1. rhombohedral KHfS2 (R-3m): DFT-r2SCAN (remark: doubtful: two programs disagree under PBEsol) atomic volume 21.9 Å³/atom
2. benzene I (C6H6), (010) in-plane biaxial strain of +2.25%: rVV10 atomic volume 9.5 Å³/atom; vs experimental value: unstrained C6H6 (Pbca): volume = 10.30 Å³/atom (150 K, diffraction)
3. orthorhombic AlMo5 (Cmmm), (010) in-plane biaxial strain of +1.5%: DFT-PBEsol atomic volume 15.4 Å³/atom
4. tetragonal Th2NiSnN2As2 (P-4m2): rSCAN atomic volume 19.0 Å³/atom